orthorhombic Ba2CuO3 (space group Immm, no. 71), Mo_Cu, substitution level 1/5 by PBEsol => substitution energy -1.68 eV
monoclinic NiTi (space group P21/m, no. 11) by PBEsol => unit-cell parameter a 2.887 angstrom, cell length b 3.978 angstrom, cell parameter along the c axis 4.717 angstrom, density 6.682 g cm⁻³, average nearest-neighbor distance 2.494 angstrom, mean Ni–neighbor distance (11 nearest neighbors) 2.595 angstrom; vs expt.: a = 2.88, b = 4.115, c = 4.654 Å (B19' monoclinic martensite, 100 K, synchrotron powder XRD, on the paper's own axes), density 6.45 g/cm³ (martensite, typical value for wire)
trigonal Li2BaMnV2O8 (space group P-3, no. 147), neutral v_O (5-fold site), cell size N_atoms = 42 by PBEsol => theoretical HOMO-LUMO energy gap ΔEHL 0.604 eV
monoclinic La2WO6 (space group P21/c, no. 14), neutral H_i, cell size N_atoms = 36 by r2SCAN => total spin moment per cell 1 μ_B, largest single-site spin moment (m_max) 0.397 μ_B
tetragonal Cu2Ge (100) (space group P4/nmm, no. 129), film 9.2 angstroms in thickness by WC (remark: doubtful: it includes the strain energy of another functional's geometry) => surface energy 1.43 J m-2
tetragonal MoOCl4 (space group I4, no. 79), N_O, substitution level 1/4 by HSE06+D3(BJ) (remark: doubtful: the run may have ended in a false, metastable or unconverged electronic or spin state) => theoretical widest gap in the density of states around EF 1.798 eV
cubic Sc4C3 (space group I-43d, no. 220), As_Sc, substitution level 1/16 by HSE06 => theoretical widest gap in the density of states around EF 1.264 eV, theoretical HOMO-LUMO energy gap ΔEHL 1.264 eV
Mg2CdHgSe4 (space group P1), Sb substituting for Hg, 1 in 4 by HSE12 (remark: doubtful) => theoretical widest gap in the density of states around EF 1.427 eV
rhombohedral SrMgBiI (space group R-3m, no. 166) by SevenNet-0+D3(BJ) (machine-learned potential) => atomic volume 36.2 Å^3/atom
trigonal MgPb2Se3 (space group P-3m1, no. 164), Bi_Se (next to 6 Pb), substitution level 1/12 by PBEsol => substitution energy 2.23 eV
hexagonal Zr2Sn (space group P63/mmc, no. 194) by PBEsol => atomic volume 21.4 Å^3/atom
tetragonal TaNbIn (100) (space group I4mm, no. 107), film 8.7 angstroms in thickness by N12 => density of states within about 0.2 eV of the Fermi energy 1.134 states/eV per atom
tetragonal Ag2CuInSe4 (space group I-42m, no. 121) by r2SCAN => theoretical band gap Eg 0.00 eV
4Hb-TaSe2 (space group P63/mmc, no. 194) by r2SCAN+rVV10 => density of states within about 0.4 eV of the Fermi energy 0.530 states/eV per atom
monoclinic MnNi3Ga (space group C2/c, no. 15) by PBEsol+DMFT => maximum dynamically screened moment of a d shell in the paramagnetic state 3.215 μ_B, largest equal-time local magnetic moment of any d shell 3.442 μ_B
trigonal Al3N2As (space group P3m1, no. 156), neutral V_Al (site 6 of 6), supercell size: 36 atoms, reference: pure elements by PBEsol => defect formation energy 1.57 eV
hexagonal Rh3Pt (space group P63/mmc, no. 194) by r2SCAN => atomic volume 14.2 Å^3/atom
PtPdCu2, film, in (110) orientation,, slab thickness of about 8 Å by LDA => density of states within about 0.2 eV of the Fermi energy 1.475 states/eV per atom
tetragonal ScTiCu4Al2 (space group P4/mmm, no. 123), neutral Cu_Al (8-fold site), supercell size: 32 atoms, reference: pure elements by OFR2 (remark: doubtful: it includes the strain energy of another functional's geometry) => defect formation energy 0.98 eV
tetragonal MgGa2GeN4 (space group I-42m, no. 121) by PET-OMat-S (machine-learned potential) => ΔHf -0.55 eV/atom
orthorhombic ordered K2CuAs0.5Sb0.5 (space group Amm2, no. 38), Ge_As, substitution level 1/4 by r2SCAN => unit-cell parameter a 6.199 angstrom, cell length b 10.35 angstrom, cell parameter along the c axis 7.607 angstrom, average of the 2 shortest interatomic distances from the doping site 2.329 angstrom, atomic volume change ΔΩ/Ω0 0.991 %
trigonal ordered Hf0.75Zr0.25Se0.75Te1.25 (space group P3m1, no. 156), neutral V_Se (site 1 of 3), supercell size: 48 atoms, reference: pure elements by PET-OMAD-S (machine-learned potential) (remark: doubtful: it includes the strain energy of another functional's geometry) => defect formation energy 3.88 eV
Sr3Ga2O6 (space group I4/mmm), (101) surface, 7.6 Å film by vdW-DF2 => E_vac − E_CBM 3.58 eV
tetragonal ordered Sn0.2Ge0.8 (space group I41/a, no. 88), Ga_Sn, substitution level 1/6 by rev-vdW-DF2 => density of states within about 0.4 eV of the Fermi energy 0.149 states/eV per atom
rock salt SnSe, N_Se, substitution level 1/16 by HSE06 => theoretical HOMO-LUMO energy gap ΔEHL 0.000 eV
Mo3S5Te, nanosheet by HSEsol => theoretical widest gap in the density of states around EF 2.313 eV, theoretical HOMO-LUMO energy gap ΔEHL 2.313 eV
trigonal YPdZn (space group P31m, no. 157), Ga_Zn, substitution level 1/9 by HSE06 => substitution energy -0.57 eV
TiCuAl2 (space group P1), neutral Cu vacancy, 36-atom cell by HSE06 => density of states within about 0.4 eV of the Fermi energy 0.516 states/eV per atom
monoclinic Ga6Al9As2P10Sb3 (space group C2, no. 5), dopant pair: middle by HSE06 => theoretical widest gap in the density of states around EF 1.464 eV, theoretical HOMO-LUMO energy gap ΔEHL 1.464 eV
rhombohedral MnFe5Ni (space group R3m, no. 160) by r2SCAN => ΔHf 0.10 eV/atom
rhombohedral Sc3Ge2 (space group R-3, no. 148), Ta_Sc (13-fold site), substitution level 1/18 by r2SCAN+SOC (remark: doubtful: it includes the strain energy of another functional's geometry) => substitution energy 1.40 eV
Y2Ni2Sn, film, in (100) orientation,, about 7 Å thick, orientation given in the ordered crystal's axes, with platinum in place of the outermost nickel by PBEsol => work function Φ 3.24 eV